crystal & space group & case & measured & method & cell volume per atom [Å³ per atom] \\
\hline
LiCaBi & Pnma & - & - & DFT-r2SCAN & 26.0 \\
CaTa$_2$O$_6$ & P-31m & spin-restricted & CaTa2O6 (Pnma): volume 12.41 Å³/atom (diffraction) & DFT-PBE & 13.7 \\